Simulation summary

Cu4Na2S3 in C2/m by DFT-r2SCAN → lattice constant a 15.96 Å, lattice constant b 3.798 Å, lattice constant c 10.20 Å [experiment: a = 15.63, b = 3.86, c = 10.33 Å (diffraction, on the paper's own axes)]
CoTi in Pm-3m by DFT-PBEsol (remark: doubtful) → lattice constant a 2.932 Å, density 7.037 g/cm³, mean distance to the nearest neighbour 2.539 Å, shortest distance between two atoms 2.539 Å [experiment: a = 2.995 Å (CsCl type)]
SnGe3Se8 in P-4, Si substituting for Ge (site 1 of 2), 1 in 6 by DFT-PBEsol → lattice constant a 5.827 Å, lattice constant c 9.762 Å, mean distance from the doped site to its 4 nearest neighbours 2.288 Å, change in volume per atom -0.479 %
alpha-SnS in Pnma, gallium dopant on a tin site, 12.5% Ga doping by rev-vdW-DF2 → lattice constant a 11.23 Å, lattice constant b 3.953 Å, lattice constant c 4.326 Å, mean distance from the doped site to its 3 nearest neighbours 2.449 Å, change in volume per atom -2.316 %
SrF2 in Pnma by DFT-PBEsol → lattice constant a 6.258 Å, lattice constant b 3.770 Å, lattice constant c 7.393 Å
Ag5SbS4 in Cmc21 by DFT-r2SCAN → lattice constant a 7.790 Å, lattice constant b 12.39 Å, lattice constant c 8.807 Å, density 6.168 g/cm³, mean distance to the nearest neighbour 2.487 Å, mean distance from Sb to its 3 nearest neighbours 2.460 Å [experiment: a = 7.873, b = 12.467, c = 8.583 Å (diffraction, on the paper's own axes), density 6.2 g/cm³ (stephanite)]
GaAs, (10-10) film, about 10 Å thick by DFT-PBEsol → lattice constant a 4.010 Å, lattice constant b 6.609 Å, mean distance to the nearest neighbour 2.423 Å, height between the outermost atoms 8.544 Å
Pt3IrMo4 in Pmm2 by DFT (LDA) → lattice constant a 2.717 Å, lattice constant b 4.422 Å, lattice constant c 9.729 Å
Pt2ThSi2 in Immm, iron dopant on a platinum site, 25% Fe-doped, under -1.2% (100) epitaxial strain by DFT-PBEsol → lattice constant a 4.165 Å, lattice constant b 4.170 Å, lattice constant c 9.787 Å, mean distance from the doped site to its 4 nearest neighbours 2.351 Å, change in volume per atom -2.255 %
GaBNAs in P-6m2 by PBE+D3(BJ) → lattice constant a 3.292 Å, lattice constant c 6.723 Å, density 4.460 g/cm³, mean distance to the nearest neighbour 1.901 Å, mean distance from Ga to its 3 nearest neighbours 1.901 Å
ordered WS1.75Te0.25 in P3m1, phosphorus dopant on a sulfur site (site 2 of 7), 1-in-21 replacement by PBE+D3(BJ) → lattice constant a 3.200 Å, lattice constant c 24.31 Å, mean distance from the doped site to its 3 nearest neighbours 2.425 Å, change in volume per atom -0.858 %
SiGe in P3m1, In substituting for Si, 1 in 18 by DFT-PBE → lattice constant a 3.973 Å, lattice constant c 6.555 Å, mean distance from the doped site to its 4 nearest neighbours 2.585 Å, change in volume per atom 1.525 %